Simulation summary

Q: What does MACE-MPA-0 (machine-learned potential) give for Pb2HgZnS4 (space group Cm)?
A: The atomic volume is 27.1 Å³/atom.

Q: What does LDA give for SnSi₄C₅ (space group I4̄m2, #119) (ε_biax = +0.75% in the (100) plane) (remark: doubtful)?
A: The hole effective mass (harmonic mean over directions) is 0.539 m₀.

Task: estimate the PBE+U result for Fe₂₃Y₃Gd₃ (space group R3m, #160).
Answer: atomic volume 15.1 Å³/atom

Task: estimate the GGA-PBE result for YInScN₃ (space group P3̄m1, #164).
Answer: electron effective mass 0.35 m₀

Task: estimate the r²SCAN result for SnPtTe4 (space group P2/m) (-3% biaxial strain in the (010) plane) (remark: doubtful).
Answer: DOS within ~0.2 eV of E_F 0.365 states/eV per atom

Q: What does MACE-MPA-0 (machine-learned potential) give for Al₅Rh₄Co (space group P4/m, #83) (20 GPa)?
A: The atomic volume is 12.2 Å³/atom.

Q: What does MACE-MPA-0 (machine-learned potential) give for NiCoRu₂ (space group P3m1, #156)?
A: The lowest zone-center optical phonon frequency (negative if imaginary) is 113.4 cm^-1.

Task: estimate the PET-OMat-S (machine-learned potential) result for Mn₃TiO₆ (space group R3, #146) (remark: without LO-TO splitting).
Answer: ω_max(Γ) 623 cm^-1

Task: estimate the r²SCAN result for Ga₅InAs₅Sb (space group P3m1, #156) (ε_biax = +2.4% in the (0001) plane).
Answer: lattice strain Δd/d_0 of the (0001) planes -0.894 %

Q: What does GGA-PBEsol give for rock-salt tin monotelluride (space group Fm3̄m, #225) (ε_biax = -2% in the (001) plane)?
A: The theoretical energy band gap is 0.00 eV.
When unstrained SnTe (Fm-3m) is measured, the band gap is 0.2 eV.

Q: What does PBE0 give for Ag₂KPS₄ (space group I4̄2m, #121)?
A: The theoretical smallest direct gap is 3.661 eV.

Q: What does PET-MAD-S 1.6 (machine-learned potential) give for WSi3C4 (space group P3m1)?
A: The ΔH_f is -0.04 eV per atom.

Q: What does rev-vdW-DF2 give for Zr₃HfN₄ (space group C2/m, #12) (+2.4% uniaxial deformation along [010], cell otherwise fixed)?
A: The DOS within ~0.2 eV of E_F is 0.322 states/eV per atom.

Task: estimate the rigid-ion Morse (force field) result for Zn4GeSiO8 (space group I-4) (+1.5% uniaxial strain along [100]).
Answer: atomic volume 11.7 Å³/atom

Q: What does MS2 give for Ga₂CoRu (space group Fm3̄m, #225)?
A: The atomic volume is 12.6 Å³/atom.

Q: What does PET-OMAD-S (machine-learned potential) give for Al₂Cu₂SSe₃ (space group C2, #5)?
A: The G_H is 27.91 GPa and the Young's modulus (Voigt–Reuss–Hill average) is 74.38 GPa.

Q: What does LDA give for Nb₂S₂SeTe (space group P3m1, #156)?
A: The atomic volume is 20.6 Å³/atom.

Q: What does rev-vdW-DF2 give for Ge₃Si (space group P4̄m2, #115) (under uniaxial strain of -1% in the [001] direction)?
A: The E(ε) − E(0) is 0.673 meV/atom and the uniaxial tensile stress (negative in compression) is -0.932 GPa.

Task: estimate the GGA-PBE result for anatase HfO2 (space group I41/amd).
Answer: bulk modulus 180 GPa
As measured, HfO2 (PbCl2 type, Pnma) has a bulk modulus of 340 GPa.

Task: estimate the GGA-PBE result for monoclinic WO3 (space group P21/c) (+5.4% shear strain between [100] and [010]).
Answer: E(ε) − E(0) 7.746 meV/atom and shear component of the stress tensor 3.239 GPa

Task: estimate the AM05 result for CuCdSi (space group Fmmm).
Answer: DOS within ~0.2 eV of E_F 0.321 states/eV per atom

Q: What does r²SCAN give for Ti3Mo3Al2C4 (space group P3m1) (at 2.5 GPa)?
A: The atomic volume is 12.2 Å³/atom.

Task: estimate the PET-MAD-S 1.6 (machine-learned potential) result for In3Al3P3Sb2As (space group Amm2).
Answer: longitudinal wave velocity of the polycrystalline aggregate 4.764 km s⁻¹, polycrystalline transverse sound velocity 2.659 km s⁻¹ and Debye temperature derived from elastic moduli 297.8 K

Q: What does GGA-PBEsol give for NbTaN₂ (space group Imm2, #44)?
A: The electron effective mass is 0.46 m₀.

Q: What does GGA-PBE give for Sr2ZnReO6 (space group Fm-3m)?
A: The unit cell dimension a is 8.026 Å, the volumetric mass density is 6.718 g/cm³ and the mean nearest-neighbor separation is 2.129 Å.

Task: estimate the PET-OMat-S (machine-learned potential) result for In₂Ti₄CN (space group P3̄m1, #164).
Answer: atomic volume 14.9 Å³/atom

Task: estimate the PET-OMAD-S+D3(BJ) (machine-learned potential) result for Ga₄CaO₇ (space group C2/c, #15) (ε_biax = +2% in the (001) plane).
Answer: atomic volume 13.6 Å³/atom
Measurements on unstrained Ga4CaO7 (C2/c) find a volume of 13.36 Å³/atom (diffraction).

Task: estimate the GGA-PBE result for Fe₂VHf₃Si₆ (space group Immm, #71).
Answer: ΔH_f -0.65 eV per atom

Task: estimate the PBE+D3(BJ) result for Mo₂WNbS₈ (space group P3m1, #156) (ε_biax = +0.75% in the (0001) plane) (remark: doubtful: the average over energy may be far from the value at the Fermi level itself, and can even change the other way).
Answer: DOS within ~0.4 eV of E_F 0.189 states/eV per atom

Task: estimate the revPBE result for a nanosheet of vanadium(IV) sulfide (ΔL/L_0 = +3% along the in-plane direction orthogonal to a shortest lattice vector, other dimensions clamped).
Answer: theoretical energy band gap 0.00 eV

Task: estimate the SCAN result for cubic perovskite barium titanium oxide (ε_biax = +2.4% in the (001) plane).
Answer: atomic volume 13.1 Å³/atom
Experiment gives unstrained BaTiO3 (Pm-3m) a volume of 12.89 Å³/atom (diffraction).

Task: estimate the r²SCANh result for Al₄GaAs₅ (space group R3m, #160) (under uniaxial strain of +2.4% in the [0001] direction).
Answer: theoretical smallest direct gap 2.180 eV